{"formula": "ZrTi3S8", "sg": "R-3m", "case": "at 3 GPa", "xc": "PET-OMat-S (machine-learned potential)", "remark": "without LO-TO splitting", "highest-frequency Γ mode without LO–TO splitting [cm^-1]": 374}
{"formula": "hexagonal lithium iodate", "case": "+1.6% biaxial strain in (0001), no Poisson relaxation", "xc": "r²SCAN", "remark": "without LO-TO splitting", "highest-frequency Γ mode without LO–TO splitting [cm^-1]": 812, "experiment": "unstrained LiIO3 (P63): highest zone-centre phonon = 848 cm⁻¹ (single crystal, E1 polar mode, Raman)"}
{"formula": "In2NSb", "sg": "R3m", "xc": "GGA-PBEsol", "remark": "without LO-TO splitting", "highest-frequency Γ mode without LO–TO splitting [cm^-1]": 555}
{"formula": "rhombohedral antimony tritelluride", "sg": "R-3m", "case": "ε_[1-100] = +1.6%, uniaxial", "xc": "MACE-MPA-0+D3(BJ) (machine-learned potential)", "remark": "without LO-TO splitting", "highest-frequency Γ mode without LO–TO splitting [cm^-1]": 172, "experiment": "unstrained Sb2Te3 (rhombohedral, R-3m): highest zone-centre phonon = 165 cm⁻¹ (Raman spectroscopy)"}
{"formula": "Ag2CuIn", "sg": "P4/mmm", "xc": "HSE03", "remark": "without LO-TO splitting", "highest-frequency Γ mode without LO–TO splitting [cm^-1]": 159}
{"formula": "CaMgSbH", "sg": "P4/nmm", "xc": "GGA-PBEsol", "remark": "without LO-TO splitting", "highest-frequency Γ mode without LO–TO splitting [cm^-1]": 788}
{"formula": "alpha-germanium monotelluride", "sg": "R3m", "case": "ε_[1-100] = -1%, uniaxial", "xc": "HSE", "remark": "without LO-TO splitting", "highest-frequency Γ mode without LO–TO splitting [cm^-1]": 159, "experiment": "unstrained GeTe (rhombohedral, R3m): highest zone-centre phonon = 122 cm⁻¹ (A1 mode, Raman)"}
{"formula": "Pb3SnSSe3", "sg": "Cm", "xc": "HSE", "remark": "without LO-TO splitting", "highest-frequency Γ mode without LO–TO splitting [cm^-1]": 184}
{"formula": "NbPtAl2", "sg": "P4/mmm", "case": "-1.5% uniaxial strain along [001]", "xc": "HISS", "remark": "without LO-TO splitting", "highest-frequency Γ mode without LO–TO splitting [cm^-1]": 352}
{"formula": "LaAuGaAl2", "sg": "Imm2", "xc": "MACE-MPA-0 (machine-learned potential)", "remark": "without LO-TO splitting", "highest-frequency Γ mode without LO–TO splitting [cm^-1]": 319}
{"formula": "In4P3As", "sg": "P3m1", "case": "+2.4% [0001] uniaxial strain, lateral dimensions fixed", "xc": "GFN1-xTB (tight binding)", "remark": "without LO-TO splitting", "highest-frequency Γ mode without LO–TO splitting [cm^-1]": 329}
{"formula": "RbYIn2Br6", "sg": "R3", "case": "lattice fixed to that of RbYIn2Cl6", "xc": "GGA-PBEsol", "remark": "without LO-TO splitting", "highest-frequency Γ mode without LO–TO splitting [cm^-1]": 198}
{"formula": "Co2NbSi2", "sg": "I4/mmm", "xc": "HSE", "remark": "without LO-TO splitting", "highest-frequency Γ mode without LO–TO splitting [cm^-1]": 561}
{"formula": "ilmenite-type ZnTiO3", "sg": "R-3", "xc": "SG4", "remark": "without LO-TO splitting", "highest-frequency Γ mode without LO–TO splitting [cm^-1]": 686}
{"formula": "bismuth metasilicate", "sg": "Cmc2_1", "case": "(100)-plane biaxial strain: -1%", "xc": "r²SCAN", "remark": "without LO-TO splitting", "highest-frequency Γ mode without LO–TO splitting [cm^-1]": 1046}
{"formula": "MgNa2SnSSe3", "sg": "Cm", "xc": "PET-OMat-S (machine-learned potential)", "remark": "without LO-TO splitting", "highest-frequency Γ mode without LO–TO splitting [cm^-1]": 311}
{"formula": "Ag2ZnSnS4", "sg": "I-4", "xc": "PET-MAD-S 1.6 (machine-learned potential)", "remark": "without LO-TO splitting", "highest-frequency Γ mode without LO–TO splitting [cm^-1]": 324}
{"formula": "SiGe", "sg": "P-6m2", "case": "+3.6% [0001]/[11-20] shear strain", "xc": "GGA-PBEsol", "remark": "without LO-TO splitting", "highest-frequency Γ mode without LO–TO splitting [cm^-1]": 460, "experiment": "Si0.5Ge0.5 (diamond-type random alloy, Fd-3m): highest zone-centre phonon = 490 cm⁻¹ (film, 300 K, Raman scattering)"}
{"formula": "TiNbMoPt", "sg": "F-43m", "xc": "r²SCAN", "remark": "without LO-TO splitting", "highest-frequency Γ mode without LO–TO splitting [cm^-1]": 229}
{"formula": "AgPtCu", "sg": "P4/nmm", "xc": "GGA-PBEsol", "remark": "without LO-TO splitting", "highest-frequency Γ mode without LO–TO splitting [cm^-1]": 243}
{"formula": "Mo2BGa", "sg": "P6_3/mmc", "xc": "PET-OMat-S (machine-learned potential)", "remark": "without LO-TO splitting", "highest-frequency Γ mode without LO–TO splitting [cm^-1]": 652}
{"formula": "BaPtZn2Si", "sg": "I4mm", "xc": "r²SCAN", "remark": "without LO-TO splitting", "highest-frequency Γ mode without LO–TO splitting [cm^-1]": 300}
{"formula": "La2PSb", "sg": "P4/mmm", "xc": "PET-OMat-S (machine-learned potential)", "remark": "without LO-TO splitting", "highest-frequency Γ mode without LO–TO splitting [cm^-1]": 156}
{"formula": "NiCu2", "sg": "P-3m1", "case": "+0.75% uniaxial strain along [11-20]", "xc": "MEAM (force field)", "remark": "without LO-TO splitting", "highest-frequency Γ mode without LO–TO splitting [cm^-1]": 240}